Simulation summary

| crystal | symmetry | method | mean atomic volume [Å3/atom] | lab value |
|---|---|---|---|---|
| Pt5P5HS5Cl2 | Pc, monoclinic | DFT-r2SCAN | 20.8 | - |
| YbW4C4 | I4/m, tetragonal | DFT-r2SCAN | 12.4 | - |
| β-silver gallate | - | DFT-r2SCAN | 13.6 | volume 13.59 Å³/atom (293 K, diffraction) |
| InGa3S5 | P21 | r²SCAN+rVV10 | 23.0 | - |